Computed values

We ran PBE on the (11-20) face of wurtzite InN (P6<sub>3</sub>mc) (10.7-Å-thick slab) and found that its calculated smallest direct gap is 0.428 eV. When bulk InN (P63mc) is measured, the band gap is 0.7 eV (photoluminescence). When a two-dimensional crystal of 1T-HfS<sub>2</sub> (2 layers thick) is calculated with LDA, the calculated smallest direct gap is 1.825 eV. When a two-dimensional crystal of In2 S1 Se1 (R3m) (2 layers thick) is calculated with RPBE+D3, the calculated smallest direct gap is 1.361 eV. When the (111) face of cubic PbF<sub>2</sub> (10.4-Å-thick slab) is calculated with HSE06, the calculated smallest direct gap is 5.694 eV. As measured, bulk PbF2 (CaF2 type, Fm-3m) has a band gap of 5.0 eV (approximate).